Simulation summary

When Ni2ZrSi2 (space group I4/mmm) is calculated with PBEsol, the calculated density is 6.56 g/cm3 and the N(EF) is 0.54 per eV per atom.
We ran r²SCAN, of the electrons alone on Zn3Rb2Te4 (space group C222) and found that its refractive index anisotropy (Δn) is 0.249 and its index of refraction is 2.426.
We ran r2SCAN on LaLiO2 (space group P21/c) and found that its V/N is 13.1 Å³ per atom.
We ran r²SCAN+rVV10 on PdBaRa (space group P213) and found that its formation energy from the elements is -0.35 eV atom⁻¹.
We ran r²SCAN+rVV10 on SrAg (space group Pnma) and found that its current spin polarization P (majority minus minority) is 0.0 %, its rms Fermi velocity is 5.14 10⁵ m/s, its min. plasma freq. over all directions is 2.91 eV, its bulk resistivity times mean free path, ρ0λ is 22.4 10⁻¹⁶ Ω m², its resistivity–mean free path product along the most favorable axis is 18.6 10⁻¹⁶ Ω m² and its product of bulk resistivity and mean free path along the least favourable axis is 30.1 10⁻¹⁶ Ω m².
We ran r²SCAN+rVV10 on TiCs2S3 (space group Cmcm) and found that its magnetization M is 0.00 μB/atom.
We ran HSE06 on HgBrCl (space group Cmc21) and found that its theoretical band gap Eg is 3.54 eV.
When orthorhombic BaCl2 (space group Pnma) is calculated with r²SCAN+rVV10, the calculated density is 3.99 g/cm3, the E_hull (compound itself excluded from the hull) is -1479 meV atom⁻¹ and the energy of cohesion is 4.65 eV atom⁻¹. When it is measured, the density is 3.856 g/cm³ (α) and the cohesive energy is 4.42 eV per atom (heats of formation).
When InMgAgI6 (space group R3) is calculated with r2SCAN, the highest hole effective mass in any crystal direction is 3.30 m_0, the energy separation to the next band at the valence band maximum is 0.29 eV, the closest approach in energy of the next band to the lowest conduction band in the vicinity of the CBM is 2.22 eV, the minimum splitting between the top two valence bands near the VBM is 0.00 eV and the average in-plane hole effective mass (r2SCAN) is 2.62 m_0.
When FeAs2P2 (space group C2221) is calculated with PBE, the magnetization M is 0.00 μB/atom.
When Ta2O4ICl (space group Amm2) is calculated with r2SCAN, the optical dielectric constant is 5.51.
When PdLiH2 (space group P4/mmm) is calculated with PET-MAD, harmonic (on a structure that the potential relaxed and DFT didn't), the minimum optical mode frequency at Γ from a machine-learning force field (MLFF, imaginary modes negative) is 228 cm⁻¹, the highest Γ-point phonon frequency without LO-TO splitting (machine-learning potential) is 1594 cm⁻¹, the lowest phonon frequency at cell-doubling wavevectors from a machine-learning potential (negative if imaginary) is 71 cm⁻¹, the largest imaginary phonon frequency from a machine-learning potential (given as negative, 0 if none) is 0 cm⁻¹, the highest phonon frequency from a machine-learned interatomic potential is 1654 cm⁻¹ and the mean phonon frequency ⟨ω⟩ (MLIP) is 551 cm⁻¹.
We ran r²SCAN+rVV10 with independent particles and HSE06's gap, at 589 nm on CaLi2TeI2 (space group I4/mmm) and found that its birefringence Δn at 589 nm for a photon energy below the direct gap is 0.075 and its real part of the refractive index at 589 nm (provided the direct gap exceeds the photon energy) is 2.23.
We ran r²SCAN+rVV10 on SrCs2Cl4 (space group I-42d) (remark: without LO-TO splitting) and found that its highest-frequency Γ mode without LO–TO splitting is 193 cm⁻¹.
When YAgO2 (space group R-3m) is calculated with r2SCAN, the calculated density is 5.76 g/cm3, the E_hull (compound itself excluded from the hull) is -6 meV atom⁻¹ and the energy of cohesion is 5.65 eV atom⁻¹.
When In6TlHo (space group P4/mmm) is calculated with a learned potential, Reuss's bound at 300 K, on a structure that the potential relaxed and DFT didn't, the KR (300 K, MLIP) is 43.5 GPa.
When LuLiO2 (space group I41/amd) is calculated with r2SCAN, the calculated density is 7.50 g/cm3, the E_hull (compound itself excluded from the hull) is 7 meV atom⁻¹ and the energy of cohesion is 6.07 eV atom⁻¹.
We ran HSE06 on Nb2K2Rb2O7 (space group P-3m1) and found that its theoretical smallest valence-to-conduction band separation at the same k-point is 4.47 eV.
We ran r²SCAN, for the best-conducting or the mean polarisation on PdNb2 (space group I4/mmm) and found that its lowest plasmon excitation energy (polarization-averaged or polarized along the best-conducting direction) is 10.69 eV.
When HfSrCs2O4 (space group Pc) is calculated with r²SCAN, of the electrons alone, at long wavelengths, the index of refraction is 1.703 and the refractive index anisotropy (Δn) is 0.008.
When Th2PON (space group Amm2) is calculated with HSE06, the V/N is 20.0 Å³ per atom.
When HfPbTl2Se4 (space group C2/c) is calculated with r²SCAN+rVV10, the electron effective mass is 0.31 m_0.
When Ti4La4SrO15 (space group P3c1) is calculated with r2SCAN, the optical dielectric constant is 5.28, the frequency of the softest optical mode at the Brillouin-zone center is 43 cm⁻¹, the highest optical phonon frequency for q → 0 including the nonanalytic term is 789 cm⁻¹ and the mean wavenumber of the polar vibrational modes is 117 cm⁻¹.
When 6H-PbI2 (space group P3m1) is calculated with r²SCAN+rVV10, the V/N is 42.4 Å³ per atom. In the lab, it shows a volume of 41.84 Å³/atom (diffraction).